Task: estimate the HSE06 result for a neutral vacancy on the S sublattice (site 6 of 7) in Cd$_5$Zn$_3$S$_7$Se [P3m1] (48-atom cell).
Answer: calculated max. energy gap near E$_F$ 1.688 eV and calculated occupied-unoccupied gap 1.688 eV

Q: What does Hartree-Fock give for an I atom occupying a Br lattice site in Cs$_2$PbGeBr$_6$ [I4/mmm] (1 in 18) (remark: doubtful: the cells may differ in a second way, such as a distortion that only some of them made, so their differences needn't come from the stated change)?
A: The calculated max. energy gap near E$_F$ is 7.906 eV and the calculated occupied-unoccupied gap is 7.906 eV.

Task: estimate the HSE06+D3(BJ) result for a neutral vacancy on the Sr sublattice in SrH$_2$S$_2$ [P-3m1] (45-atom cell).
Answer: calculated max. energy gap near E$_F$ 4.256 eV, calculated occupied-unoccupied gap 0.145 eV and net spin magnetic moment per cell 2 μB

Task: estimate the r²SCAN50 result for α-La$_2$W$_2$O$_9$.
Answer: calculated max. energy gap near E$_F$ 7.682 eV and calculated occupied-unoccupied gap 7.682 eV

Q: What does r²SCAN+rVV10 give for a neutral Se-on-Te antisite (site 2 of 3) in W2SeTe3 [P-6m2] (48-atom cell)?
A: The calculated max. energy gap near E$_F$ is 0.314 eV and the calculated occupied-unoccupied gap is 0.314 eV.

Task: estimate the r2SCAN result for an I atom occupying a Te lattice site (site 3 of 4) in CsTe$_4$ [P2$_1$/c] (1 in 32).
Answer: calculated max. energy gap near E$_F$ 0.563 eV and calculated occupied-unoccupied gap 0.000 eV

Q: What does HSE06 give for a Ga atom occupying a Cd lattice site (site 1 of 6) in Cd$_6$ZnS$_2$Se$_5$ [R3m] (1 in 24)?
A: The calculated max. energy gap near E$_F$ is 1.132 eV and the calculated occupied-unoccupied gap is 0.000 eV.

Task: estimate the HSEsol result for a Nb atom occupying a Mo lattice site in molybdenum(VI) tetrachloride oxide [I4] (1 in 4).
Answer: calculated max. energy gap near E$_F$ 1.835 eV, calculated occupied-unoccupied gap 0.318 eV, net spin magnetic moment per cell 1 μB and largest on-site spin moment 0.213 μB

Task: estimate the HSE06 result for half-Heusler TaIrGe.
Answer: calculated max. energy gap near E$_F$ 1.624 eV and calculated occupied-unoccupied gap 1.624 eV
Measurements on it find a band gap of 1.64 eV (cubic half-Heusler (LiAlSi-type), ceramic, 300 K, UV-vis diffuse reflectance).

Task: estimate the PBEsol result for a Cl atom occupying a F lattice site in BaCuSeF [P4/nmm] (1 in 8).
Answer: calculated max. energy gap near E$_F$ 1.230 eV and calculated occupied-unoccupied gap 1.230 eV
In experiments on BaCuSeF (P4/nmm), the band gap is 3.0 eV (298 K, bulk, undoped).

Task: estimate the HSE06 result for Sb substituting for Ta in M'-YTaO4 [P2/c] (1 in 4).
Answer: calculated max. energy gap near E$_F$ 5.688 eV and calculated occupied-unoccupied gap 5.688 eV
Experiment gives YTaO4 (P2/c) an optical gap of 5.1 eV (at an unstated temperature, from absorption and luminescence, on a powder).

Task: estimate the vdW-DF-cx result for a H atom occupying an O lattice site (site 3 of 9) in Cu$_3$Mo$_2$O$_9$ [P-1] (1 in 18) (remark: doubtful: the moment doesn't fit the electron count, so bands are partly filled on this k-mesh).
Answer: calculated max. energy gap near E$_F$ 0.874 eV and calculated occupied-unoccupied gap 0.000 eV